DFT results

## monoclinic Pb5SrBr12 (No. 12)
r2SCAN+rVV10 results
mean atomic volume: 35 Å³/atom

## SrRh2Ge (Cmcm)
r²SCAN results
mean atomic volume: 20 Å³/atom

## Zr4AsN3 (P63/mmc)
r²SCAN results
mean atomic volume: 14 Å³/atom

## monoclinic Np2CuLi3Se6 (No. 12)
r²SCAN results
mean atomic volume: 22 Å³/atom

## tetragonal ZnCuRhSc (No. 119)
r²SCAN results
mean atomic volume: 15 Å³/atom

## LaHg2 (P6/mmm)
r²SCAN results
mean atomic volume: 27 Å³/atom
lab value: volume = 25.83 Å³/atom (diffraction)

## orthorhombic PtRh4Y2B4 (No. 69)
r²SCAN results
mean atomic volume: 14 Å³/atom

## monoclinic RhBa6Se2Br3 (No. 12)
r2SCAN+rVV10 results
mean atomic volume: 36 Å³/atom

## La5Ni2Au (I4/mcm)
r²SCAN results
mean atomic volume: 27 Å³/atom

## rhombohedral PuBiLi2O6 (No. 148)
r²SCAN results
mean atomic volume: 13 Å³/atom

## Li4Sc3PaS8 (R-3m)
r²SCAN results
mean atomic volume: 19 Å³/atom

## orthorhombic In6Zr5Hf (No. 71)
r²SCAN results
mean atomic volume: 22 Å³/atom

## orthorhombic Zn6CuV (No. 38)
r²SCAN results
mean atomic volume: 14 Å³/atom

## Ti3Ta4W2 (P-1)
r²SCAN results
mean atomic volume: 17 Å³/atom

## AgPdTe (F-43m)
r²SCAN results
mean atomic volume: 22 Å³/atom

## Sc4RhAl (F-43m)
r²SCAN results
mean atomic volume: 21 Å³/atom

## rhombohedral MgTl3Na3I8 (No. 166)
r2SCAN+rVV10 results
mean atomic volume: 39 Å³/atom

## tetragonal IrCrZnO6 (No. 102)
r²SCAN results
mean atomic volume: 10 Å³/atom

## monoclinic YLiCsBr5 (No. 15)
r2SCAN+rVV10 results
mean atomic volume: 36 Å³/atom

## orthorhombic Cu2Yb2O5 (No. 33)
r²SCAN results
mean atomic volume: 13 Å³/atom
lab value: volume = 12.65 Å³/atom (diffraction)

## orthorhombic Cu3PtY4 (No. 25)
r²SCAN results
mean atomic volume: 22 Å³/atom

## W3Ru (Pm-3n)
r²SCAN results
mean atomic volume: 15 Å³/atom

## triclinic ZrCu2TlCl8 (No. 2)
r2SCAN+rVV10 results
mean atomic volume: 26 Å³/atom

## Sc2Mn3Si4 (P21/c)
r²SCAN results
mean atomic volume: 15 Å³/atom

## tetragonal CuPO4 (No. 82)
r²SCAN results
mean atomic volume: 12 Å³/atom

## Li4TeS (P4/mmm)
r²SCAN results
mean atomic volume: 19 Å³/atom

## monoclinic AlBa3Si2 (No. 14)
r²SCAN results
mean atomic volume: 36 Å³/atom

## cubic Cs3SbO3 (No. 198)
r2SCAN+rVV10 results
mean atomic volume: 27 Å³/atom
lab value: volume = 27.24 Å³/atom (293 K, diffraction)

## tetragonal Mo2PrTlO8 (No. 126)
r²SCAN results
mean atomic volume: 16 Å³/atom

## monoclinic YTlNaCl5 (No. 15)
r2SCAN+rVV10 results
mean atomic volume: 30 Å³/atom

## monoclinic Ga2Cu4Ti3 (No. 12)
r²SCAN results
mean atomic volume: 14 Å³/atom

## hexagonal In6Pt5Y7Ge3 (No. 174)
r²SCAN results
mean atomic volume: 22 Å³/atom